DFT results

HfMnP in Pnma; DFT (PBE); E_f: -1.01 eV per atom
LaYAl2O6 in P4/mmm; DFT (PBEsol); effective mass of electrons: 0.49 m_0
Lu2AgGa in P4/mmm, under an applied pressure of 6 GPa; MACE-MPA-0 (machine-learned potential); atomic volume: 20.4 Å^3/atom
MnCo6 in Cmcm; DFT (PBEsol) (remark: doubtful); atomic volume: 10.6 Å^3/atom
W5Te8 in P-3m1; PET-OMat-S (machine-learned potential); atomic volume: 24.4 Å^3/atom
AlBNAs in R3m; PET-OMat-S (machine-learned potential); bulk modulus K: 142 GPa
PtPdNi2Si4 in Pm, ε_biax = +0.8% in the (001) plane; DFT (LDA); calculated energy band gap: 0.00 eV
CoIrSi2 in P2_1; MACE-MPA-0 (machine-learned potential) (remark: without LO-TO splitting); maximum zone-center phonon frequency (no LO-TO splitting): 409 cm^-1
BaSi2 in P6/mmm, at 1.5 GPa; RPBE (remark: without LO-TO splitting); maximum zone-center phonon frequency (no LO-TO splitting): 391 cm^-1; vs experiment: BaSi2 (orthorhombic, Pnma): highest zone-centre phonon 486 cm⁻¹ (film, Raman microscopy)
In3NPAs in P3m1; revPBE; bulk modulus K: 58 GPa
orthorhombic LaInO3 in Pnma, +1.5% axial strain in the [010] direction; HSE06@PBE; calculated energy band gap: 3.99 eV
VSeS in P-6m2, on the lattice of WSeS; DFT (LDA); average DOS within approximately ±0.4 eV of the Fermi level: 0.659 states/eV per atom; spin polarization near the Fermi level: -6.86 %; maximum local spin moment: 0.568 μ_B
In4GaAl2P7 in R3m, at 2 GPa; DFT (PBEsol); effective mass of electrons: 0.13 m_0
AlNO4 in P3_221; PBE0@PBE; calculated energy band gap: 8.55 eV
MnCoSn in P63/mmc; DFT (LDA); magnetic moment: 1.09 μB per atom; vs experiment: saturation moment per atom 0.7 μB (Ni2In type)
W2MoS3Se3 in Cm, ε_biax = -0.8% in the (001) plane; GFN1-xTB (tight binding); atomic volume: 17.7 Å^3/atom
IrCoNi2Al4 in Pmmm; rVV10; average DOS within approximately ±0.2 eV of the Fermi level: 0.449 states/eV per atom
MnZrPTe2, 2D sheet; DFT (PBEsol); average nearest-neighbor distance: 2.539 Å; thickness d from the bottommost to the topmost atom: 5.995 Å; unit-cell edge length a: 3.643 Å; mean Mn-site bond distance (CN = 6): 2.472 Å
MgZn3O4 in P3m1, -1.6% uniaxial strain along [1-100]; WC; calculated energy band gap: 1.31 eV; vs experiment: MgZn3O4 (alloy, P63mc): band gap 3.83 eV (film, optical absorption)
Pd2Ni2GeSi3 in Pm; DFT (PBE); average DOS within approximately ±0.2 eV of the Fermi level: 0.298 states/eV per atom
SnAsGe2 in Pmm2; PET-OMat-S (machine-learned potential); bulk modulus K: 62 GPa
MnZrO3 in R-3; DFT (PBEsol) (remark: doubtful); orientationally averaged effective hole mass (harmonic average): 3.778 m_0
cubic NaTaO3 in Pm-3m; DFT (LDA); unit-cell edge length a: 3.925 Å; crystal density: 6.920 g cm⁻³; average nearest-neighbor distance: 2.125 Å; shortest O nearest-neighbour distance: 1.962 Å; longest O–X distance (X = first-shell neighbor): 1.962 Å; vs experiment: a = 3.89 Å (E2_1 (perovskite type)); NaTaO3 (Pnma): density 7.127 g/cm³ (single crystal)
CaCO3 in Pnma, ε_biax = -1.6% in the (001) plane; DFT (PBEsol) (remark: doubtful: the differences between the cells may be largely numerical noise or rounding); effective mass of electrons: 1.30 m_0